compound & space group & system & expt. & method & remark & result \\
\hline
Ti$_2$IrPdSi$_4$ & Pm & +1.5% [010] uniaxial strain & - & r2SCAN meta-GGA & - & longest Ir–X distance (X = first-shell neighbor) 2.645 angstrom; average Poisson strain -0.701 % \\
Pb$_3$ZrTi$_2$O$_9$ & Pm & - & - & GGA-PBEsol & - & formation energy -2.46 eV/atom \\
TiCoNiAl & Pmmm & - & - & revPBE & - & formation energy -0.49 eV/atom \\
SiSn & P$\bar{3}$m1 & - & - & revTPSS & doubtful: it includes the strain energy of another functional's geometry & formation energy 0.24 eV/atom \\
IrMoO$_5$ & Amm2 & - & - & PET-OMat-S (machine-learned potential) & - & B$_0$ 179 GPa \\
SbSI & Pnma & under +1.5% shear between [010] and [100] & unstrained SbSI (paraelectric, Pnma): smallest direct gap 1.88 eV (along c, 298 K, E parallel to c, absorption edge) & r2SCAN+rVV10 & - & calculated lowest direct bandgap 1.919 eV \\
Ca$_3$Hf$_3$Ge$_2$C$_2$ & P$\bar{4}$m2 & - & - & PET-MAD-S 1.6 (machine-learned potential) & - & B$_0$ 94 GPa \\
Al$_4$N$_3$P & P3m1 & - & - & GGA-PBEsol & doubtful & N(E) within ~0.4 eV of E$_F$ 0.372 states/eV per atom \\
HfZr$_2$GeO$_8$ & Cm & - & - & SevenNet-0 (machine-learned potential) & - & formation energy -2.93 eV/atom \\
Fe$_7$Co & Immm & (001) plane strained biaxially by -0.5% & - & MEAM (force field) & - & strain energy E$_s$ 0.680 meV/atom; mean in-plane normal stress in the tension-positive convention -1.884 GPa \\
GaAl$_3$As$_4$ & Cc & - & Ga0.25Al0.75As (alloy, F-43m): band gap 2.0 eV (300 K, indirect, Schottky barrier photoresponse) & HSE06 hybrid DFT & - & calculated VBM–CBM gap 2.10 eV \\
IrPdGe & P4/nmm & - & - & r2SCAN meta-GGA & - & average volume per atom 15.8 Å3/atom \\
CoGe & P6$_3$/mmc & - & - & PW91 & doubtful: it includes the strain energy of another functional's geometry & energy relative to the C2/m phase 436.4 meV/atom \\
CdHgSSe & R3m & -3% biaxial strain in the (0001) plane & - & HSE06 hybrid DFT & - & calculated lowest direct bandgap 0.774 eV \\
wurtzite-derived ZnSiN$_2$ & - & - & - & PET-OMAD-S (machine-learned potential) & - & average volume per atom 10.3 Å3/atom \\
PdHgPb$_4$ & I422 & +1% [001] uniaxial strain & - & AM05 & - & average volume per atom 25.6 Å3/atom \\
In$_2$GaNAs$_2$ & Imm2 & - & - & GGA-PBE & - & average volume per atom 22.4 Å3/atom \\
tetragonal SrSnO3 & I4/mcm & - & - & PBE+rVV10L & doubtful: it includes the strain energy of another functional's geometry & energy relative to the Pm$\bar{3}$m phase -37.65 meV/atom \\
tetragonal SrZrO3 & I4/mcm & - & - & HSE06@PBE & - & calculated lowest direct bandgap 5.555 eV \\
HfSSe & R3m & +2.4% [1$\bar{1}$00] uniaxial strain & - & r2SCAN+D3(BJ) & - & a-axis lattice constant 3.638 angstrom; unit cell dimension c 18.99 angstrom; ρ 6.730 g/cc; mean nearest-neighbour distance 2.598 angstrom; minimum first-shell coordination distance d$_{min}$ of Hf 2.554 angstrom; longest Hf–X distance (X = first-shell neighbor) 2.709 angstrom \\
Fe$_3$CoPt$_4$Ni$_4$ & Pmm2 & - & - & r2SCAN meta-GGA & - & total magnetic moment per atom 1.35 μB/atom \\
PtAgCu2 & R-3m & - & - & EAM (force field) & - & shear modulus (VRH average) 42.15 GPa; E$_{VRH}$ 114.7 GPa; second-order elastic constant C$_{11}$ 220.5 GPa; second-order elastic constant C$_{12}$ 116.0 GPa; second-order elastic constant C$_{13}$ 87.34 GPa; second-order elastic constant C$_{33}$ 217.5 GPa \\
BiMnO$_3$ & R3 & - & BiMnO3 (perovskite): density 8.43 g/cm³ (from unit-cell volume) & GGA-PBE & not the ground state & ρ 8.186 g/cc; mean nearest-neighbour distance 2.036 angstrom; a-axis lattice constant 5.615 angstrom; unit cell dimension c 13.90 angstrom; mean Mn-site bond distance (CN = 6) 2.049 angstrom \\
Ba$_2$Ti$_2$Fe$_2$As$_4$O & I4/mmm & (001) plane strained biaxially by +1.2% & unstrained Ba2Ti2Fe2As4O (I4/mmm): volume 20.16 Å³/atom (298 K, diffraction) & GGA-PBE & doubtful & average volume per atom 20.2 Å3/atom \\